beta-Mg2P2O7 (No. 12) by DFT-PBEsol => calculated band gap Eg 5.4 eV
Ti3NbCo12 (Cmmm) by TPSS => calculated band gap Eg 0.0 eV
HfNbN2 (hafnium niobium nitride) (No. 59) by DFT-r2SCAN => calculated band gap Eg 0.0 eV
HfTaNi6 (P-6m2), +2% biaxial strain in the (11-20) plane by DFT-PBEsol => calculated band gap Eg 0.0 eV
Li6CdCl8 (lithium cadmium chloride) (No. 225) by HSEsol => calculated band gap Eg 5.5 eV
CdSnO3 (cadmium tin oxide) (No. 12) by DFT-r2SCAN => calculated band gap Eg 1.0 eV [experiment: CdSnO3 (perovskite): band gap 3.0 eV]
scheelite-type SrWO4 by GW (G0W0@PBE) => calculated band gap Eg 6.5 eV
GeSi2O6 (C222), at 6 GPa by DFT-HSE06 => calculated band gap Eg 6.7 eV
4H-SiC, (10-10) plane strained biaxially by -1.5%, remaining dimensions unchanged by GFN1-xTB (tight binding) => calculated band gap Eg 2.4 eV [experiment: unstrained SiC (4H, P63mc): band gap 3.26 eV (indirect)]
Zr-V-Hg compound ZrVHg (No. 107) by DFT-PBEsol => calculated band gap Eg 0.0 eV
CaMgF4 (P4/mmm), +2% biaxial strain in the (100) plane by PBE0@PBE => calculated band gap Eg 9.0 eV
Cs2NaLaCl6 (cesium sodium lanthanum chloride) (No. 139) by HSE06@PBE => calculated band gap Eg 6.6 eV
YBiV2O8 (yttrium bismuth vanadium oxide) (No. 119) by DFT-HSE06 => calculated band gap Eg 4.0 eV [experiment: Bi0.5Y0.5VO4 (alloy, I41/amd): band gap 2.7 eV (diffuse reflectance onset)]
Sn2HfS6 (tin hafnium sulfide) (No. 164), under biaxial strain of -2% in the (0001) plane by HSE06@PBE => calculated band gap Eg 1.9 eV
monoclinic ZrO2 (No. 14) by DFT-PBE => calculated band gap Eg 3.6 eV [experiment: band gap 5.3 eV]
CaCdAsCl (No. 25), at p = 1 GPa by DFT-PBE (remark: doubtful: the gap is so narrow that the bands may be crossed or inverted) => calculated band gap Eg 0.0 eV
CsAgO (cesium silver oxide) (No. 139), at p = 6 GPa by HSE06@PBE => calculated band gap Eg 2.6 eV
Hf2N2ClBr, sheet by DFT-PBEsol => calculated band gap Eg 2.2 eV
ZrSi5N8 (No. 82), under biaxial strain of -1.5% in the (001) plane by DFT (LDA) => calculated band gap Eg 3.3 eV
Al2Ga2P3As (No. 6), at p = 0.5 GPa by HSE06@PBE => calculated band gap Eg 1.9 eV
TiSi2O6 (C222) by DFT-PBEsol => calculated band gap Eg 4.2 eV
InGa2AlO6 (indium gallium aluminum oxide) (No. 8) by DFT-PBEsol => calculated band gap Eg 2.3 eV
HfNbO4 (hafnium niobium oxide) (No. 115), at p = 6 GPa by DFT-PBE => calculated band gap Eg 0.0 eV
Y2SeTe2 (No. 187), constrained to the Y2STe2 lattice by GW (G0W0@PBE) => calculated band gap Eg 1.4 eV